Formula & Symmetry & Case & Functional & Remark & Result & measured \\
\hline
hexagonal MoNi3 & P63/mmc, No. 194 & - & r2SCAN & - & formation energy from the elements 0.01 eV/atom & - \\
rhombohedral PdNiBr6 & R-3, No. 148 & - & r2SCAN & not the ground state & largest on-site spin moment 1.422 μB & - \\
tetragonal SrCu3Ga & I4mm, No. 107 & - & HSE12 & - & near-Fermi-level density of states (DOS, window half-width ≈ 0.2 eV) 0.333 states/eV per atom & - \\
rhombohedral diiron trioxide & R-3c, No. 167 & - & PBEsol & - & formation energy from the elements -1.31 eV/atom & formation enthalpy = -822.2 kJ/mol (trigonal, 293 K) \\
trigonal ordered GaP0.5As0.5 & P3m1, No. 156 & shear strain of +2.25% between the [11-20] and [1-100] directions & WC & - & theoretical minimum vertical band gap 0.665 eV & GaP0.5As0.5 (alloy, F-43m): smallest direct gap = 2.04 eV (polycrystal, 1e+17 carriers per cm³, 300 K, electroreflectance) \\
tetragonal SrCuNiP2 & I-4m2, No. 119 & - & r2SCAN & - & formation energy from the elements -0.74 eV/atom & - \\
rhombohedral BiAlO3 & R3c & - & HSE06 & doubtful: it includes the strain energy of another functional's geometry & formation energy from the elements -2.13 eV/atom & - \\
tetragonal Mg2ZnN2 & I4/mmm, No. 139 & +2% strain along [100], no Poisson relaxation & TM & - & E(ε) − E(0) 3.341 meV/atom; axial stress under uniaxial loading (tensile positive) 4.749 GPa & - \\
Ca3SnPb2Se6 & C2/m & - & r2SCAN & - & hole conductivity effective mass (directional harmonic mean) 0.093 mₑ; formation energy referenced to the P4/mmm phases of CaPbSe2 and CaSnSe2 0.810 meV/atom & - \\
1T-NbTe2 & P-3m1 & +0.75% uniaxial strain along [11-20] & HSE06+D3(BJ) & without LO-TO splitting & ω_max(Γ) 282 cm⁻¹ & unstrained NbTe2 (monoclinic distorted 1T, C2/m): highest zone-centre phonon = 254.1 cm⁻¹ (Raman spectroscopy) \\
Sn3SiGe4 & Pmm2 & - & rMS-RPBEl & - & near-Fermi-level density of states (DOS, window half-width ≈ 0.2 eV) 0.056 states/eV per atom & - \\
TaTi2Mo9 & Immm & - & PET-OMat-S (machine-learned potential) & - & Hill shear modulus 72.02 GPa; VRH Young's modulus 195.0 GPa; ω_max(Γ) of the simulation cell 278.4 cm⁻¹; formation energy referenced to the Fm-3m phases of TaMo3 and TiMo3 -2.832 meV/atom; Poisson's ratio from the Hill-averaged bulk and shear moduli 0.354; isotropic aggregate VP 5.662 km s⁻¹ & - \\
rhombohedral AlBN2 & R3m, No. 160 & (0001) plane strained biaxially by +2% & PET-MAD-S 1.6 (machine-learned potential) & - & volume per atom 8.4 Å^3/atom & - \\
monoclinic Mg3HgS3Se & Cm, No. 8 & - & r2SCAN & - & ρ_calc 3.825 g/cm^3; avg. NN distance rNN 2.479 Å; lattice parameter a 15.09 Å; lattice parameter b 4.120 Å; c 7.085 Å; lattice parameter β (conventional cell) 117.8 degrees & - \\
monoclinic Be2Zn4S2TeSe3 & C2, No. 5 & - & PBEsol & - & incompressibility 70 GPa & - \\
cubic ordered RuGe0.5Si0.5 & Fm-3m, No. 225 & - & HSE06 & - & theoretical band gap Eg 0.00 eV & RuGe0.5Si0.5 (alloy, P213): band gap = 0.2 eV (electrical transport) \\